Calculated properties

Q: What does r²SCAN give for Li2RuF6 in P42/mnm?
A: The mean atomic volume is 10.7 Å³ per atom.

Task: estimate the r²SCAN+U result for AlV2F9 in P-3m1.
Answer: largest local moment 1.53 μB, magnetization 0.00 T and energy of the lowest non-ferromagnetic order relative to the ferromagnetic state -5 meV per magnetic atom

Q: What does a learned potential, quasi-harmonic to first order, on a structure that the potential relaxed and DFT didn't give for tetragonal O1 V8 in No. 136?
A: The average linear thermal expansion coefficient at 300 K (machine-learning potential) is 7.2 ×10⁻⁶ K⁻¹, the average coefficient of linear thermal expansion between 300 and 1000 K from a machine-learned interatomic potential is 8.0 ×10⁻⁶ K⁻¹, the MLIP-predicted mode-averaged Gruneisen parameter at T = 300 K is 1.40, the thermal pressure coefficient at 300 K from a machine-learning potential is 3.96 MPa/K, the axial thermal expansivity along a at T = 300 K using a machine-learned force field is 8.4 ×10⁻⁶ K⁻¹ and the MLIP-predicted axial thermal expansion coefficient α$_b$ at 300 K is 8.4 ×10⁻⁶ K⁻¹.

Q: What does r²SCAN+U+rVV10 give for tetragonal Cl5 Mn1 Rb2 in No. 129?
A: The mean atomic volume is 29.2 Å³ per atom.

Q: What does r²SCAN+rVV10 give for triclinic Ag1 Bi2 F12 in No. 2?
A: The current spin polarization along the optimal direction is 0.0 %, the maximum altermagnetic spin splitting is 0.00 eV and the average altermagnetic spin splitting is 0.000 eV.

Task: estimate the HSE06 result for rhombohedral Cu3 Lu1 S3 in No. 148.
Answer: magnetic moment per atom 0.00 μ_B/atom

Task: estimate the r²SCAN+rVV10 result for triclinic Fe(OH)$_2$Cl·H$_2$O in No. 1.
Answer: ρ$_{calc}$ 2.73 g/cm³, energy above the lowest-energy combination of other phases 44 meV per atom and crystal binding energy relative to isolated atoms 3.85 eV atom⁻¹

Task: estimate the r²SCAN result for orthorhombic Ge1 Pt1 Zr1 in No. 62.
Answer: mean atomic volume 17.1 Å³ per atom
Experiment gives it a volume of 16.91 Å³/atom (295 K, diffraction).

Task: estimate the r²SCAN+U result for LiMn2O2(AsO4) in P-1.
Answer: mean atomic volume 10.8 Å³ per atom

Task: estimate the r²SCAN result for BaZn2Bi2 in P4/nmm.
Answer: E$_f$ -0.43 eV atom⁻¹

Q: What does r²SCAN+rVV10 give for rhombohedral Mg1 N2 Ti1 in No. 166?
A: The E$_f$ is -1.63 eV atom⁻¹.

Task: estimate the HSE06 result for rhombohedral Al1 O8 S2 Tl1 in No. 166.
Answer: theoretical E$_{gap}$ 5.69 eV

Q: What does r²SCAN give for rhombohedral Cs1 O7 Sc1 V2 in No. 160?
A: The ρ$_{calc}$ is 3.25 g/cm³ and the crystal binding energy relative to isolated atoms is 5.97 eV atom⁻¹.

Task: estimate the r²SCAN result for orthorhombic Ge2 La3 Na3 Sn1 in No. 26.
Answer: mean atomic volume 28.1 Å³ per atom

Q: What does r²SCAN give for orthorhombic Cl3 H1 Si1 in No. 62?
A: The ion-clamped dielectric constant (r²SCAN) is 2.50.

Q: What does r²SCAN give for rhombohedral ordered Cs$_{0.5}$Na$_{0.5}$Cu$_3$S$_2$ in No. 160?
A: The ρ$_{calc}$ is 3.51 g/cm³, the energy above the lowest-energy combination of other phases is 54 meV per atom and the crystal binding energy relative to isolated atoms is 3.61 eV atom⁻¹.